C40 tantalum digermanide by r2SCAN meta-GGA → magnetic moment 0.0 μB/atom
monoclinic KSbO₂ (C2/c) by r2SCAN meta-GGA → density 4.25 g/cm³, energy above competing phases -37 meV/atom, cohesive energy 3.92 eV/atom
tetragonal ferrous bromide (FeBr₂) (I4̄2d) by r²SCAN+U+rVV10 → volume 30 Å³/atom [measured: FeBr2 (P-3m1): volume = 25.63 Å³/atom (293 K, diffraction)]
Sr2Mn3Bi2O2 (I4/mmm), double counting: following, kelvin: 600 by PBEsol+DMFT at 600 K → magnetic ions' share of the states at the poorer edge of that gap 30 %
tetragonal Cs₂GeClF₅ (I4mm) by r²SCAN+rVV10 → magnetic moment 0.0 μB/atom
hexagonal ordered Na₀.₅Li₀.₅N (P6₃/mmc) by r2SCAN meta-GGA → formation energy -0.3 eV/atom
monoclinic diamminenickel(II) iodide (Ni(NH₃)₂I₂) (C2/m) by r²SCAN+rVV10 → density 3.88 g/cm³, cohesive energy 3.30 eV/atom
rhombohedral barium hexafluoroplatinate(IV) (BaPtF₆) (R3̄) by r2SCAN meta-GGA → volume 14 Å³/atom
calcite-type barium carbonate by PBE0 → calculated least direct gap 6.75 eV, density 3.84 g/cm³, energy above competing phases 54 meV/atom [measured: BaCO3 (witherite, Pnma): density = 4.291 g/cm³]
orthorhombic CuLi₃O₂ (Ibam) by r2SCAN meta-GGA → electronic permittivity by r2SCAN 4.08
tetragonal ferrous oxide (FeO) (P4₂/mmc) by r²SCAN+U → largest atomic moment 3.40 μB, magnetisation 0.00 T, lead of parallel spins over the best other order -75 meV per magnetic atom [measured: FeO (Fm-3m): ordered moment = 4.03 μB (for Fe, for the composition Fe₀.₉₉O, at 8 K, by neutron diffraction, on a powder)]
tetragonal TcRbF₅ (P4/mmm) by HSE06+D3 → calculated least direct gap 3.73 eV, density 3.59 g/cm³
orthorhombic potassium aluminate (KAlO₂) (Pna2₁) by r2SCAN meta-GGA → volume 15 Å³/atom [measured: KAlO2 (Pbca): volume = 14.35 Å³/atom (300 K, diffraction)]
tetragonal V₂AlS₄ (I4₁md) by r2SCAN meta-GGA → formation energy -1.3 eV/atom
hexagonal NbLi₄S₂Cl₃ (P6̄m2) by HSE06+D3 → calculated least direct gap 1.84 eV, density 3.26 g/cm³, energy above competing phases 24 meV/atom
LuThAu2 (Amm2) by r2SCAN meta-GGA → formation energy -0.8 eV/atom